Task: estimate the PET-MAD-S 1.6 (machine-learned potential) result for GeHf2N4 (space group P21/m) (remark: without LO-TO splitting).
Answer: highest Γ-point phonon frequency 903 cm^-1

Task: estimate the DFT (LDA) result for stannite-type ZnCu$_{2}$GeTe$_{4}$ (+2.4% equibiaxial strain in (001), other strain components zero) (remark: doubtful).
Answer: density of electronic states g(E) within roughly 0.2 eV on either side of the Fermi level 0.106 states/eV per atom

Q: What does rigid-ion Morse (force field) give for NiO (space group R$\bar{3}$m, no. 166) (under biaxial strain of +2.4% in the (11$\bar{2}$0) plane)?
A: The atomic volume is 10 A^3/atom.
In experiments on unstrained NiO (Fm-3m), the volume is 9.08 Å³/atom (diffraction).

Q: What does DFT-PBE give for HfZrIrP (space group Pm)?
A: The density ρ is 11.34 g/cm^3, the mean nearest-neighbor separation is 2.603 Å, the a-axis length is 5.319 Å, the unit cell dimension b is 3.794 Å, the unit-cell parameter c is 7.590 Å and the lattice angle β of the conventional cell is 109.6 degrees.

Task: estimate the TPSS result for cubic perovskite NbSrO$_{3}$.
Answer: density of electronic states g(E) within roughly 0.2 eV on either side of the Fermi level 0.234 states/eV per atom

Q: What does DFT-r2SCAN give for HfCoNiSi2 (space group Cmme)?
A: The a-axis length is 5.242 Å, the unit cell dimension b is 9.627 Å, the unit-cell parameter c is 5.216 Å, the density ρ is 8.890 g/cm^3 and the mean nearest-neighbor separation is 2.350 Å.

Q: What does DFT-PBEsol give for Ti$_{2}$N$_{2}$O (space group Cmc2$_{1}$, no. 36)?
A: The G$_{H}$ is 27.99 GPa, the Hill Young's modulus E$_{H}$ is 77.05 GPa, the ν (Hill average) is 0.376, the aggregate compressional wave velocity V$_{P}$ is 7.036 km/s, the polycrystalline transverse sound velocity is 3.132 km/s and the Debye temperature from elastic wave velocities is 415.3 K.

Task: estimate the BLYP result for TiZrPb$_{2}$O$_{6}$ (space group I4mm, no. 107) (uniaxial strain ε = -1% along [100]).
Answer: calculated band gap 2.3 eV

Task: estimate the DFT-PBEsol result for Zn3Cu3Si2 (space group Pmmm) (at 8 GPa).
Answer: atomic volume 12 A^3/atom

Task: estimate the rev-vdW-DF2 result for SiO$_{2}$ (space group P4$_{1}$2$_{1}$2, no. 92) (pressure: 5 GPa).
Answer: calculated E$_{g}$ (direct) 5.617 eV
As measured, SiO2 (P42/mnm) at ambient pressure has an optical gap of 8.75 eV (single crystal, 290 K, optical absorption threshold).

Task: estimate the GW (G₀W₀@PBEsol) result for NaCl-type MgTe (uniaxially strained by +2% along [111], zero transverse strain).
Answer: calculated band gap 1.1 eV
In experiments on unstrained MgTe (F-43m), the band gap is 3.6 eV.

Q: What does PET-OMAD-S (machine-learned potential) give for BeCdSeTe (space group P3m1, no. 156)?
A: The lowest zone-center optical phonon frequency (negative if imaginary) is 45.59 cm^-1.

Q: What does DFT-PBEsol give for rhombohedral BiAgSe$_{2}$ (space group R$\bar{3}$m, no. 166) (uniaxial strain ε = +3.6% along [11$\bar{2}$0])?
A: The strain-induced change in total energy is 5.582 meV/atom and the longitudinal stress in uniaxial tension (+) or compression (−) is 2.103 GPa.

Q: What does DFT-PBEsol give for InBN$_{2}$ (space group R3m, no. 160)?
A: The electron effective mass is 0.17 m0.

Q: What does CHGNet 0.3.0 (machine-learned potential) give for Mo$_{6}$SbS$_{8}$ (space group R$\bar{3}$, no. 148) (under biaxial strain of +1.5% in the (0001) plane)?
A: The atomic volume is 19 A^3/atom.

Q: What does AM05 give for NiTe (space group P6$_{3}$/mmc, no. 194) (using the TiTe cell parameters)?
A: The maximum local spin moment is 0.000 μB.

Task: estimate the GFN1-xTB (tight binding) result for GeSi5N8 (space group Pm) (-2% biaxial strain in the (001) plane).
Answer: atomic volume 11 A^3/atom

Task: estimate the PET-MAD-S 1.6 (machine-learned potential) result for AgCsFCl (space group P4/mmm, no. 123).
Answer: elastic stiffness constant C$_{44}$ 5.22 GPa and ν (Hill average) 0.330

Task: estimate the DFT-PBE result for cubic TiPbO$_{3}$ (space group Pm$\bar{3}$m, no. 221) (relaxed from Pmmm).
Answer: calculated E$_{g}$ (direct) 1.646 eV

Q: What does rigid-ion Morse (force field) give for SnBaO$_{3}$ (space group R$\bar{3}$c, no. 167)?
A: The total energy with respect to the Imma structure is 0.00 meV/atom.

Q: What does vdW-DF-cx give for Pt₃TeSSe₄ (space group Cm, no. 8)?
A: The density of electronic states g(E) within roughly 0.2 eV on either side of the Fermi level is 0.262 states/eV per atom.

Q: What does Tersoff (force field) give for SiGe (space group P$\bar{3}$m1, no. 164) (uniaxial strain ε = -3% along [0001])?
A: The lowest zone-center optical phonon frequency (negative if imaginary) is 80.43 cm^-1.

Q: What does DFT-r2SCAN give for AlGaP$_{2}$ (space group P3m1, no. 156) (uniaxial strain ε = -1% along [11$\bar{2}$0]) (remark: without LO-TO splitting)?
A: The highest Γ-point phonon frequency is 444 cm^-1.

Task: estimate the PET-MAD-S 1.6 (machine-learned potential) result for Al$_{3}$AsSb$_{2}$ (space group Imm2, no. 44).
Answer: atomic volume 27 A^3/atom